crystal & symmetry & case & measured & method & remark & result \\
\hline
ordered Cd$_{0.2}$Zn$_{0.8}$S$_{0.8}$Te$_{0.2}$ & R3m, #160 & (11$\bar{2}$0) surface, 8.0-Å-thick slab & - & DFT (PBE) & - & electron affinity 3.85 eV \\
ordered Mg$_{0.5}$Cd$_{0.5}$Te & P3m1, #156 & $\mathrm{Cd_{Mg}}^{×}$, vs. pure elements, 36 atoms/cell & - & MACE-MPA-0 (machine-learned potential) & - & formation energy 0.84 eV \\
NiFe & P$\bar{6}$m2, #187 & (11$\bar{2}$0) surface, 8.6-Å-thick slab & - & DFT (PBEsol) & - & work function 4.39 eV \\
BiSbTe3 & Cm & sheet, 1 layer & - & PBE+D3 & doubtful: it includes the strain energy of another functional's geometry & formation energy -0.11 eV/atom \\
trigonal Te & P3121 & (0001) surface, 6.0 Å film & Te (P3121): electron affinity 4.44 eV (298 K) & DFT (PBE) & - & electron affinity 4.78 eV \\
Nb$_6$AsP$_5$ & C2, #5 & $\mathrm{As_{P}}^{×}$ (site 2 of 3), vs. pure elements, 36 atoms/cell & - & r2SCAN meta-GGA & doubtful: it includes the strain energy of another functional's geometry & formation energy 0.64 eV \\
La6YLuO12 & R-3 & - & - & PW91 & doubtful: it includes the strain energy of another functional's geometry & energy of mixing from La3YO6 and La3LuO6 in the R-3 structure 3.744 meV/atom \\
LuScSbBi & R3m, #160 & (11$\bar{2}$0) surface, 8.6-Å-thick slab & - & WC & - & density of states within about 0.2 eV of the Fermi level 0.326 states/eV per atom \\
AlBNAs & Cm, #8 & $\mathrm{H_{i}}^{×}$, (10$\bar{1}$0) biaxial strain ε = -1.5% (indexed on the ordered crystal's axes), 36 atoms per cell, elemental reference states & - & PET-OMat-S (machine-learned potential) & - & formation energy 0.80 eV \\
AuCu3 & P-6m2 & - & AuCu3 (phase not stated): bulk modulus 151.8 GPa (300 K, cubic, from single-crystal elastic constants) & EAM (force field) & - & bulk modulus 127 GPa \\
NaCl-type CsCl & - & (110) surface, 17.5-Å-thick slab & - & WC & - & surface energy 0.23 J/m2 \\
BAlNP & R3m, #160 & (11$\bar{2}$0) surface, 7.9-Å-thick slab & - & WC & - & ionization potential 5.17 eV \\
V5B2Si & I4/mcm & C substituting for B, 12.5% C & - & r2SCAN meta-GGA & - & density of states within about 0.4 eV of the Fermi level 0.370 states/eV per atom \\
Ta$_2$O$_5$ & Cmmm, #65 & - & Ta2O5 (Pmmm): volume 12.73 Å³/atom (diffraction) & SevenNet-l3i5+D3(BJ) (machine-learned potential) & - & volume 14.0 Å³/atom \\
ordered Ge$_{0.125}$Si$_{0.875}$ & Pm, #6 & $\mathrm{P_{Si}}$ (site 6 of 14), x_P = 7.14% & - & DFT (PBEsol) & - & calculated gap between filled and empty levels 0.000 eV \\
RhCo & P63/mmc & (10-10) surface, 4.5 Å film & - & DFT (PBEsol) & - & surface energy 2.31 J/m2 \\
SnCuO$_2$ & P4mm, #99 & - & - & PBE+U+D3 & - & density of states within about 0.2 eV of the Fermi level 0.388 states/eV per atom; mean Fermi velocity 3.550 10⁵ m/s \\
Pb5S3SeTe & R3m & (11-20) surface, 6.4 Å film & - & PW91 & - & electron affinity 3.81 eV \\
ordered SnSe$_{0.5}$Te$_{0.5}$ & R$\bar{3}$m, #166 & (11$\bar{2}$0) surface, 4.3-Å-thick slab & - & LAK & doubtful: it includes the strain energy of another functional's geometry & surface energy 0.06 J/m2 \\
YScN$_2$ & P4/mmm, #123 & (110) surface, 7.1-Å-thick slab & - & DFT (PBE) & - & electron affinity 2.97 eV \\
GeSiN2O & Cc & - & - & r2SCAN meta-GGA & - & calculated band gap 4.23 eV \\
ordered AlP$_{0.5}$As$_{0.5}$ & P3m1, #156 & $\mathrm{Hg_{Al}}$ (next to 3 As and 1 P), substituted fraction x = 1/18 & - & MACE-MPA-0 (machine-learned potential) & - & substitution energy 2.03 eV \\
LiY$_3$S$_3$Se$_2$ & P$\bar{6}$2m, #189 & - & - & DFT (PBE) & - & electron effective mass 0.59 m_e \\
HfTa$_2$O$_6$ & P$\bar{3}$m1, #164 & (11$\bar{2}$0) surface, 5.4-Å-thick slab & - & DFT (PBEsol) & - & calculated band gap 0.17 eV \\
TiHfCN & R3m, #160 & $\mathrm{V_{C}}^{×}$, 28-site supercell & - & DFT (PBEsol) & - & density of states within about 0.4 eV of the Fermi level 0.300 states/eV per atom \\
La7Ni3 & P63mc & Pd substituting for Ni, 8.33% Pd & - & DFT (PBE) & - & density of states within about 0.4 eV of the Fermi level 1.187 states/eV per atom \\
FeNiB$_2$ & P2$_1$/m, #11 & - & - & DFT (PBE) & - & density of states within about 0.2 eV of the Fermi level 0.419 states/eV per atom \\
InGaNSb & P3m1, #156 & (11$\bar{2}$0) surface, 3.9-Å-thick slab & - & PET-OMat-S (machine-learned potential) & - & surface energy 0.13 J/m2 \\
In2GaAs3 & Imm2 & (100) surface, 4.3 Å film & - & DFT (PBE) & - & surface energy 0.37 J/m2 \\
In4GaAlSb6 & Pm & neutral In vacancy (site 4 of 4), 24-atom cell, from the pure elements & - & r2SCAN meta-GGA & doubtful & formation energy 2.70 eV \\
TiN & - & (001) surface, 16.8-Å-thick slab & - & DFT-LDA & - & surface energy 1.70 J/m2 \\
B2 MgAg & Pm-3m & (110) surface, 11.6 Å film & - & DFT-LDA & doubtful: it includes the strain energy of another functional's geometry & surface energy 1.05 J/m2 \\